trigonal PtIrNi in P3m1
functional: PBEsol
magnetic moment: 0.20 μB/atom

HfZr3S8 in C2/m, +1.8% shear strain between [010] and [100]
functional: rev-vdW-DF2
energy difference ΔE with respect to the unstrained lattice: 0.356 meV/atom
tangential stress: 0.285 GPa

Cs2H2Te in C2/c, +1% biaxial strain in the (010) plane
functional: DD-r2SCANH
computed band gap: 4.64 eV

hexagonal Y3IrAl3SnGe in P-6
functional: r2SCAN
near-Fermi-level density of states (DOS, window half-width ≈ 0.2 eV): 0.247 states/eV per atom

orthorhombic Sn2LaPt in Cmcm
functional: PBEsol
ΔHf: -0.86 eV/atom

Hf6Ga2B in P4/mmm
functional: MACE-MPA-0 (machine-learned potential)
isotropic shear modulus μ (Hill approximation): 62.63 GPa
E_Hill: 160.8 GPa
stiffness matrix element C11: 201.5 GPa
stiffness matrix element C12: 85.09 GPa
stiffness matrix element C13: 89.73 GPa
stiffness matrix element C33: 181.7 GPa

AmOBr, sheet
functional: PBEsol
min. optical phonon freq. at Γ (imag. as negative): 64.49 cm⁻¹

rhombohedral RbCl3 in R-3m
functional: PBEsol+D3(BJ)
min. optical phonon freq. at Γ (imag. as negative): 56.59 cm⁻¹

tetragonal calcium titanium oxide, -2.25% uniaxial strain along [001]
functional: PET-OMat-S (machine-learned potential)
energy difference ΔE with respect to the unstrained lattice: 5.691 meV/atom
uniaxial stress σ (positive in tension): -7.146 GPa

cubic Li2MgSi in F-43m
functional: PET-OMat-S (machine-learned potential)
mean atomic volume: 16.1 Å^3/atom

MoNi9As2 in P4/mmm
functional: WC
near-Fermi-level density of states (DOS, window half-width ≈ 0.4 eV): 1.040 states/eV per atom

tetragonal NbCu2Co in P4/mmm
functional: PET-OMat-S (machine-learned potential)
remark: doubtful: the cell is unstable against strain in DFT
stiffness matrix element C11: 185.4 GPa
stiffness matrix element C12: 207.6 GPa
stiffness matrix element C13: 135.3 GPa
stiffness matrix element C33: 199.0 GPa
stiffness matrix element C44: 46.91 GPa

tetragonal MnInAl2 in I4/mmm
functional: r2SCAN
near-Fermi-level density of states (DOS, window half-width ≈ 0.2 eV): 0.441 states/eV per atom
mean carrier speed at the Fermi energy: 5.869 10⁵ m/s
spin polarization around the Fermi energy: -1.57 %
largest on-site spin moment: 3.174 μB

tetragonal Cu2Ge in P4/nmm
functional: r2SCAN
ΔHf: 0.08 eV/atom

rhombohedral CdZn5S6 in R3, +4.5% uniaxial strain along [11-20]
functional: SOGGA
me*: 0.15 m_e

NiVO4 in P2/c
functional: BLYP
near-Fermi-level density of states (DOS, window half-width ≈ 0.4 eV): 0.400 states/eV per atom
spin polarization around the Fermi energy: 47.49 %
largest on-site spin moment: 0.711 μB

tetragonal VRuCoAl in P4mm, on the lattice of VRuCoGa
functional: PBEsol
magnetic moment: 0.25 μB/atom

rhombohedral yttrium oxide iodide in R-3m
functional: r2SCAN+D3(BJ)
mean atomic volume: 23.5 Å^3/atom

tetragonal LaBiTe in P4/nmm
functional: PET-OMat-S (machine-learned potential)
stiffness matrix element C44: 21.32 GPa
ν (Hill average): 0.262
speed of sound (longitudinal, polycrystalline): 3.278 km s⁻¹
S-wave velocity of the polycrystalline material: 1.862 km s⁻¹
Debye temperature derived from elastic moduli: 191.9 K

GeTa2C2Sn in I-4m2
functional: HSE06
ΔHf: 0.72 eV/atom

trigonal In6Te2Se3S in P3m1
functional: SevenNet-0+D3(BJ) (machine-learned potential)
ΔHf: -0.42 eV/atom

Ti2GeSiO8 in I-4
functional: r2SCAN
remark: doubtful
hole effective mass mh* harmonically averaged over directions: 1.669 m_e

Ca3Ti2O7 in Cmc21, -0.75% biaxial strain in the (001) plane
functional: r2SCAN
computed band gap: 2.89 eV
experiment: unstrained Ca3Ti2O7 (Cmc21): band gap = 3.94 eV (single crystal, 300 K, optical absorption)

In2SbAs in P-4m2, -0.5% uniaxial strain along [110]
functional: LDA
energy difference ΔE with respect to the unstrained lattice: 0.061 meV/atom
uniaxial stress σ (positive in tension): -0.164 GPa

NpSi in P21/m, +3% biaxial strain in the (100) plane
functional: MS-B86bl
magnetic moment: 0.00 μB/atom

monoclinic C10H4N2S2 in P21/c
functional: r2SCAN+D3(BJ)
mean atomic volume: 12.2 Å^3/atom
experiment: volume = 12.86 Å³/atom (293 K, diffraction)

urea (CH4N2O)
functional: r2SCAN+D3(BJ)
me*: 0.76 m_e

trigonal CoNi2In3 in P-3m1
functional: AM05
ΔHf: -0.06 eV/atom

trigonal Yb2O2Te in P-3m1, at 3 GPa
functional: r2SCAN
me*: 0.37 m_e

monoclinic KMgCuTe2 in P2/c
functional: PBEsol
remark: doubtful
hole effective mass mh* harmonically averaged over directions: 1.064 m_e

orthorhombic CdZn3S2Se2 in Cmm2, on the lattice of PbZn3S2Se2
functional: HLE17
me*: 0.18 m_e

monoclinic Hf2TiSiO8 in P2/m
functional: r2SCAN
unit-cell edge length a: 4.602 Å
lattice constant b: 3.035 Å
unit-cell parameter c: 9.242 Å
density: 7.218 g/cm3
mean distance to the closest neighbouring atom: 1.911 Å
conventional unit cell angle β: 91.36 degrees